First-principles data

Au2BaO4 (Cmmm) | r²SCAN (remark: without LO-TO splitting) | highest optical phonon frequency at Γ: 596 1/cm
ZrPdRa2O6 (R3m) | r²SCAN (remark: without LO-TO splitting) | highest optical phonon frequency at Γ: 785 1/cm
RbGeBr3 (R3m) | r2SCAN+rVV10 (remark: without LO-TO splitting) | highest optical phonon frequency at Γ: 146 1/cm
ZnAl2SiP4 (Pc) | r2SCAN+rVV10 (remark: without LO-TO splitting) | highest optical phonon frequency at Γ: 491 1/cm
AuNaF4 (I4/mcm) | r²SCAN (remark: without LO-TO splitting) | highest optical phonon frequency at Γ: 580 1/cm
ScBa2O3F (I4mm) | r²SCAN (remark: without LO-TO splitting) | highest optical phonon frequency at Γ: 500 1/cm
SnTl2Sb2S6 (P-3) | r2SCAN+rVV10 (remark: without LO-TO splitting) | highest optical phonon frequency at Γ: 358 1/cm
ZrNI (Ama2) | r2SCAN+rVV10 (remark: without LO-TO splitting) | highest optical phonon frequency at Γ: 644 1/cm
TaHg2LiF8 (P-1) | HSE06 (remark: without LO-TO splitting) | highest optical phonon frequency at Γ: 693 1/cm
LiLaO3H2 (P2_1) | HSE06 (remark: without LO-TO splitting) | highest optical phonon frequency at Γ: 3795 1/cm
ZnMoO4 (Fd-3m) | r²SCAN (remark: without LO-TO splitting) | highest optical phonon frequency at Γ: 984 1/cm; vs experiment: ZnMoO4 (P2/c): highest zone-centre phonon 878 cm⁻¹ (powder, FT-Raman)
HfNaRbO3 (Cmcm) | r²SCAN (remark: without LO-TO splitting) | highest optical phonon frequency at Γ: 725 1/cm
NaClO2 (C2/c) | r2SCAN+rVV10 (remark: without LO-TO splitting) | highest optical phonon frequency at Γ: 840 1/cm
ZrS3C2N2 (C2/m) | r2SCAN+rVV10 (remark: without LO-TO splitting) | highest optical phonon frequency at Γ: 2104 1/cm
LiSiBO4 (I-4) | HSE06 (remark: without LO-TO splitting) | highest optical phonon frequency at Γ: 1014 1/cm
NbLiTe2 (P6_3/mmc) | r²SCAN (remark: without LO-TO splitting) | highest optical phonon frequency at Γ: 333 1/cm
ZrCuCsSe3 (Cmcm) | r2SCAN+rVV10 (remark: without LO-TO splitting) | highest optical phonon frequency at Γ: 232 1/cm
Na3BN2 (Immm) | r²SCAN (remark: without LO-TO splitting) | highest optical phonon frequency at Γ: 1690 1/cm
scheelite-type TcKO4 | r²SCAN (remark: without LO-TO splitting) | highest optical phonon frequency at Γ: 950 1/cm
ScKSe2 (R-3m) | PBEsol (remark: without LO-TO splitting) | highest optical phonon frequency at Γ: 275 1/cm
PtGeS (Pca21) | r²SCAN (remark: without LO-TO splitting) | highest optical phonon frequency at Γ: 363 1/cm
K2SeBr2Cl4 (I4/m) | r2SCAN+rVV10 (remark: without LO-TO splitting) | highest optical phonon frequency at Γ: 274 1/cm
Sr4BiSbO (I4mm) | r²SCAN (remark: without LO-TO splitting) | highest optical phonon frequency at Γ: 283 1/cm
HgCsBr3 (P3_121) | r2SCAN+rVV10 (remark: without LO-TO splitting) | highest optical phonon frequency at Γ: 214 1/cm